[r2SCAN+rVV10] ordered Sr0.5Ca0.5I2 (P212121, no. 19), (101) surface plane: ionization potential = 6.16 eV
[r2SCAN+U+rVV10] TiF4 (I41/a), (101) surface: ionization potential = 10.84 eV
[r²SCAN] YAgBr2Cl2 (Cmmm), (100) surface: ionization potential = 6.60 eV
[r²SCAN] PdIn14Ge6S28 (P-1), (010) surface: ionization potential = 5.40 eV
[r2SCAN+rVV10] AlCdSbSe (R3m, no. 160), (11-20) surface plane: ionization potential = 5.37 eV
[r²SCAN] TiO2 (titanium dioxide) (I4/mmm, no. 139), (110) surface plane: ionization potential = 7.12 eV [observed: TiO2 (P42/mnm): ionisation energy = 8.2 eV ((110) face)]
[r²SCAN] CaLi3N4PSr (P21, no. 4), (10-1) surface plane: ionization potential = 2.02 eV
[r²SCAN] Au2Ca2ClO4Y (P-3m1, no. 164), (0001) surface plane: ionization potential = 6.64 eV
[r²SCAN] Zn3V2O8 (zinc orthovanadate) (P4332, no. 212), (110) surface plane: ionization potential = 7.29 eV
[r2SCAN+rVV10] AlITe (Pnma, no. 62), (010) surface plane: ionization potential = 6.15 eV
[r²SCAN] CuHg2InS4 (Pmn21, no. 31), (110) surface plane: ionization potential = 5.36 eV
[r²SCAN] AsB6P5 (C2, no. 5), (10-2) surface plane: ionization potential = 5.68 eV
[r²SCAN] Na2Ti3O7 (P21/m), (001) surface: ionization potential = 5.37 eV
[r2SCAN+U+rVV10] Cu3O6Sc (C2/m, no. 12), (001) surface plane: ionization potential = 7.20 eV
[r²SCAN] ClF3Sn (I41/a, no. 88), (231) surface plane: ionization potential = 8.59 eV
[r2SCAN+U+rVV10] Cu2O11V4 (C2/m, no. 12), (10-1) surface plane: ionization potential = 6.55 eV
[r²SCAN] BaO3Re (P63/mmc, no. 194), (11-22) surface plane: ionization potential = 3.52 eV
[r²SCAN] F2Mg3O12Ta4 (P21/c, no. 14), (001) surface plane: ionization potential = 5.79 eV
[r²SCAN] Al8BaCsLaMg8N16Sr (I-4, no. 82), (210) surface plane: ionization potential = 2.82 eV
[r2SCAN+rVV10] Li3NbSe4 (Pna21), (100) surface: ionization potential = 5.69 eV
[r2SCAN+rVV10] As2BaSn (I4/mcm, no. 140), (110) surface plane: ionization potential = 2.25 eV
[r²SCAN] Mg2P7Br (P-31m), (0001) surface: ionization potential = 6.13 eV
[r²SCAN] high-pressure clinoenstatite (magnesium metasilicate), (010) surface plane: ionization potential = 7.20 eV
[r²SCAN] Cu2F2H3KO8P2 (C2/m, no. 12), (001) surface plane: ionization potential = 4.62 eV